Q: What does evGW0@r2SCAN give for HgAg2Br2I2 in P2?
A: The computed widest gap near the Fermi level is 2.399 eV and the computed gap between filled and empty levels is 2.399 eV.

Q: What does GGA-PBEsol give for Zn4RbP3 in R-3m?
A: The computed widest gap near the Fermi level is 0.266 eV and the computed gap between filled and empty levels is 0.266 eV.

Q: What does DD-r2SCANH give for cryolite (AlNa3F6)?
A: The computed widest gap near the Fermi level is 13.92 eV and the computed gap between filled and empty levels is 13.92 eV.

Task: estimate the r2SCAN+rVV10 result for substitutional Br on the Cl site (Br_Cl) (site 2 of 2) in HgTi2Cl4 in C2/m (25% Br).
Answer: computed widest gap near the Fermi level 0.242 eV and computed gap between filled and empty levels 0.242 eV

Task: estimate the HSE result for Pt substituting for In in delafossite CuInO2 in R-3m (1 in 7).
Answer: computed widest gap near the Fermi level 1.522 eV and computed gap between filled and empty levels 0.000 eV

Task: estimate the HSE result for Al2Ga4As5Sb in P1.
Answer: computed widest gap near the Fermi level 1.294 eV and computed gap between filled and empty levels 1.294 eV

Task: estimate the GGA-PBEsol result for substitutional Os on the Fe site (Os_Fe) in FeK2C4O4 in Fddd (1 in 4).
Answer: computed widest gap near the Fermi level 2.984 eV and computed gap between filled and empty levels 2.984 eV

In the lab, undoped ZnTiO3 (R-3) shows a band gap of 3.06 eV.
Task: estimate the RS-DDH result for Sn substituting for Ti in LiNbO3-type ZnTiO3 in R3c (1 in 8).
Answer: computed widest gap near the Fermi level 4.809 eV and computed gap between filled and empty levels 4.809 eV

Q: What does vdW-DF give for substitutional As on the Ge site (As_Ge) in La2GeI2 in R-3m (1 in 7)?
A: The computed widest gap near the Fermi level is 0.446 eV and the computed gap between filled and empty levels is 0.000 eV.

Task: estimate the PBE0 result for Zn3Mn3Ba3Se8S in P1 (middle pair) (remark: not the ground state).
Answer: computed widest gap near the Fermi level 2.796 eV, computed gap between filled and empty levels 2.796 eV, net spin moment of the cell 30 μB and largest spin moment on one atom 4.673 μB

Task: estimate the optB86b-vdW result for a neutral Ga vacancy in Mg3GaAlN4 in Cc (36-atom cell).
Answer: computed widest gap near the Fermi level 2.177 eV and computed gap between filled and empty levels 0.000 eV

Q: What does HISS give for CoMnO4 in C2/m?
A: The computed widest gap near the Fermi level is 3.100 eV, the computed gap between filled and empty levels is 3.100 eV and the largest spin moment on one atom is 2.830 μB.

Q: What does HSE give for a neutral Al vacancy (V_Al) (next to 3 P and 1 Sb) in ordered AlP0.25As0.25Sb0.5 in P3m1 (32-atom cell) (remark: doubtful: the moment doesn't fit the electron count, so bands are partly filled on this k-mesh)?
A: The computed widest gap near the Fermi level is 0.550 eV, the computed gap between filled and empty levels is 0.000 eV, the net spin moment of the cell is 2 μB and the largest spin moment on one atom is 0.354 μB.

Task: estimate the HISS result for K substituting for Sr (5-fold site) in Sr3Sn2O7 in Cmcm (1 in 12).
Answer: computed widest gap near the Fermi level 4.204 eV, computed gap between filled and empty levels 0.558 eV, net spin moment of the cell 1 μB and largest spin moment on one atom 0.674 μB

Task: estimate the HSE12 result for substitutional Sb on the P site (Sb_P) in Al2BP2As in I-4m2 (1 in 18).
Answer: computed widest gap near the Fermi level 1.477 eV and computed gap between filled and empty levels 1.477 eV

Task: estimate the HSE06+D3(BJ) result for HfSnTe4 in Cmc21.
Answer: computed widest gap near the Fermi level 0.633 eV and computed gap between filled and empty levels 0.633 eV

Q: What does DD-RSH-CAM give for CdZnGeO4 in I212121?
A: The computed widest gap near the Fermi level is 4.639 eV and the computed gap between filled and empty levels is 4.639 eV.

Q: What does r2SCAN+D3(BJ) give for Ba3InSe4Br in Fmmm?
A: The computed widest gap near the Fermi level is 2.731 eV and the computed gap between filled and empty levels is 2.731 eV.

Task: estimate the GGA-PBEsol result for Li2ThAs2 in P-3m1.
Answer: computed widest gap near the Fermi level 1.036 eV and computed gap between filled and empty levels 1.036 eV

Task: estimate the HSE result for a neutral Mg vacancy (V_Mg) (site 1 of 3) in HgCd2Mg3S6 in Cm (36-atom cell).
Answer: computed widest gap near the Fermi level 2.169 eV, computed gap between filled and empty levels 0.000 eV, net spin moment of the cell 2 μB and largest spin moment on one atom 0.314 μB

In experiments on undoped La2O3 (P-3m1), the band gap is 5.4 eV (single crystal, optical absorption edge).
Task: estimate the RS-DDH result for a neutral Li interstitial in hexagonal La2O3 in P-3m1 (30-atom cell).
Answer: computed widest gap near the Fermi level 3.999 eV, computed gap between filled and empty levels 0.000 eV, net spin moment of the cell 1 μB and largest spin moment on one atom 0.057 μB

Task: estimate the HSE result for Ba4NaB3N6 in Im-3m.
Answer: computed widest gap near the Fermi level 3.213 eV and computed gap between filled and empty levels 3.213 eV

Task: estimate the HSE result for Te substituting for In (site 1 of 2) in monoclinic InVO4 in C2/m (25% Te).
Answer: computed widest gap near the Fermi level 1.742 eV, computed gap between filled and empty levels 1.742 eV, net spin moment of the cell 1 μB and largest spin moment on one atom 0.175 μB

Task: estimate the HSE result for substitutional B on the C site (B_C) in NiC4N6 in P42/mnm (1 in 16).
Answer: computed widest gap near the Fermi level 2.308 eV, computed gap between filled and empty levels 2.064 eV, net spin moment of the cell 9 μB and largest spin moment on one atom 1.774 μB